Calculated properties

Crystal, Symmetry, System, Method, Remark, Volume [Å³/atom], measured
H2InI2Br3, #1, -, r2SCAN+D3(BJ), -, 32.1, -
α-V2O5, Pmmn, -1.5% biaxial strain in the (100) plane, r2SCAN, -, 12.5, unstrained V2O5 (Pmmn): volume 12.91 Å³/atom (diffraction)
In2GeSTe2, #156, -, r2SCAN, -, 27.4, -
ScRuGa, Cmcm, -, HSEsol, -, 16.2, -
Au5Al, #123, -, PBEsol, -, 16.6, -
InGa3Al2P6, #25, -, GFN1-xTB (tight binding), -, 22.5, -
ordered Ga2.5Al0.5As2N, #156, -, PBEsol, -, 18.6, -
NaAg3TiS4, P-43m, -, PBEsol, -, 23.2, -
NiAlGe, #216, -, optB88-vdW, -, 15.2, -
MgZn5O6, #164, -, r2SCAN+D3(BJ)-ATM, -, 9.6, -
Cu2ZnSiS2Te2, C2, -1.5% biaxial strain in the (001) plane, HSE06, -, 21.9, -
BaSbAs, #65, at a pressure of 4.5 GPa, MACE-MPA-0 (machine-learned potential), -, 29.9, -
PbRuTeO6, P312, -, SOGGA, -, 14.0, -
wolframite-type scandium orthoniobate, #13, -, r2SCAN, -, 11.6, -
AcAg2BSe3S, P1, -, HSE06, doubtful, 22.3, -
PtPd2Tl, #12, -, PBEsol, -, 16.2, -
zinc aluminate spinel, -, "ε_[110] = -0.75%, uniaxial", LDA, -, 9.2, unstrained ZnAl2O4 (Fd-3m): volume 9.44 Å³/atom (diffraction)
Al5C3N, #186, biaxially strained by +3% in the (10-10) plane, PET-MAD-S 1.6 (machine-learned potential), -, 11.8, unstrained Al5C3N (P63mc): volume 11.22 Å³/atom (diffraction)
NbW, Imma, -, r2SCAN, -, 16.7, -
Ca2AuCu, P4/mmm, -, HISS+SOC, -, 24.0, -
periclase (magnesia), -, "ε_[001] = +1%, uniaxial", PET-OMAD-S (machine-learned potential), -, 9.4, "unstrained MgO (Fm-3m): volume 9.33 Å³/atom (298 K, diffraction)"
Ti6HfNb2In3, Cmmm, -, HSE06, -, 18.7, -
SrGaAlS4, #125, -, mBEEF, -, 24.0, -
BaPbC4N4S4, #5, -, BEEF-vdW, -, 21.8, -
Sc2TaTi3Fe6, I4mm, -, HSE06, -, 13.6, -
Ag2PbS3, Cmc21, -, HSE06, -, 25.7, -
ScPt2Ag, I4/mmm, -, r2SCAN+SOC, -, 16.4, -
LaRu2SiAs, #107, biaxially strained by -0.5% in the (001) plane, optB88-vdW, -, 18.5, -
WNi2, Immm, -2% biaxial strain in the (001) plane, SevenNet-0 (machine-learned potential), -, 12.3, -
AgGa2Ge, #123, -, PBEsol, -, 17.6, -
LaIrSiO, #129, -, MACE-MPA-0 (machine-learned potential), -, 16.9, -
CuScSi2O6, #155, -, HSE06, -, 8.5, -